HfNbB$_{4}$ in Pmmm; PBEsol; ρ 9.270 g/cm3; average nearest-neighbour interatomic distance 2.013 angstrom; Hf–neighbour distance averaged over the 12 closest atoms 2.464 angstrom; Nb–neighbour distance averaged over the 12 closest atoms 2.457 angstrom
LaGa2 in P6/mmm, on the lattice of YGa2; r2SCAN; product of resistivity and electron mean free path in the ab plane 15.75 10⁻¹⁶ Ω m²; ρ$_{0λ}$ along c 24.18 10⁻¹⁶ Ω m²
15R-SiC; GFN1-xTB (tight binding); cell volume per atom 11.3 Å3/atom; vs experiment: SiC (P3m1): volume = 10.34 Å³/atom (diffraction)
MoWC2 in R-3m; r2SCAN; mean density of states in a window of roughly ±0.2 eV centred on E$_{F}$ 0.552 states/eV per atom; average electron speed at the Fermi level 6.475 10⁵ m/s
alpha-GaN, -1% uniaxial strain along [0001]; PBEsol; cell volume per atom 11.3 Å3/atom; vs experiment: unstrained GaN (P63mc): volume = 11.52 Å³/atom (diffraction)
TaW$_{2}$Mo in F-43m; r2SCAN; bulk resistivity at room temperature 4.6 micro-ohm cm
C15 Pt$_{2}$La; PBEsol; bulk resistivity at room temperature 27.6 micro-ohm cm
TiZr$_{2}$N$_{3}$ in P-3m1; WC; theoretical band gap E$_{g}$ 0.00 eV
InAl$_{3}$Sb$_{4}$ in R3m; PBEsol; compression modulus 51 GPa
TiMo$_{2}$ in I4/mmm; PBE; frequency of the lowest Γ-point optical mode (negative values denote imaginary frequencies) 217.1 1/cm
ZnGeN$_{2}$ in R-3m; mBJ; CBM effective mass 0.37 m₀
Pb$_{3}$STe$_{2}$ in P-3m1; PET-OMAD-S (machine-learned potential); E$_{f}$ -0.42 eV atom⁻¹